formula  lab value  functional  volume [Å³/atom]
wurtzite BeO  volume = 6.90 Å³/atom (diffraction)  PBEsol  6.9